{"compound": "FeNi4Zn3", "space_group": "P4/mmm", "method": "BEEF-vdW", "ΔH_f [eV per atom]": -0.19}
{"compound": "CaC2-type YC2", "system": "[110] axis strained uniaxially by -1%", "method": "DFT-r2SCAN", "average volume per atom [A^3/atom]": 13.8, "measured": "unstrained YC2 (I4/mmm): volume = 13.95 Å³/atom (diffraction)"}
{"compound": "Rh3IrAl4", "space_group": "P4/mmm", "system": "external pressure of 5 GPa", "method": "DFT-r2SCAN", "average volume per atom [A^3/atom]": 13.0}
{"compound": "Be3HgTe4", "space_group": "P-43m", "method": "DFT-PBEsol", "calculated E_g^dir [eV]": 0.966}
{"compound": "SnO", "space_group": "P63mc", "method": "DD-r2SCANH", "calculated E_g^dir [eV]": 2.560, "measured": "SnO (P4/nmm): smallest direct gap = 2.5 eV"}
{"compound": "CO2", "space_group": "Pbcn", "system": "external pressure of 1.5 GPa", "method": "HSE06+D3", "average volume per atom [A^3/atom]": 13.5, "measured": "CO2 (Pa-3) at ambient pressure: volume = 14.82 Å³/atom (150 K, diffraction)"}
{"compound": "C18H10Cl2O2Se2", "space_group": "P-1", "method": "HSE06+D3", "remark": "doubtful", "m_e* [m_0]": 5.23}
{"compound": "Ti5Co4Al", "space_group": "P4/mmm", "system": "-3% (110) biaxial strain", "method": "PET-OMat-S (machine-learned potential)", "E(ε) − E(0) [meV per atom]": 18.42, "half-trace of the in-plane stress tensor (compression negative) [GPa]": -7.386}
{"compound": "Ga2S2Te", "space_group": "I41md", "system": "-3% biaxial strain in (110), no Poisson relaxation", "method": "DFT-HSE06", "calculated bandgap [eV]": 2.94}
{"compound": "MnFeCo2Ni4", "space_group": "Pmm2", "method": "PET-OMat-S (machine-learned potential)", "bulk modulus [GPa]": 176}
{"compound": "BaRh3Ni2", "space_group": "P6/mmm", "method": "SG4", "density of states N(E) averaged over approximately E_F ± 0.2 eV [states/eV per atom]": 1.260}
{"compound": "Sr2ScAuO6", "space_group": "Fm-3m", "system": "external pressure of 3 GPa", "method": "mTASK", "calculated E_g^dir [eV]": 2.424}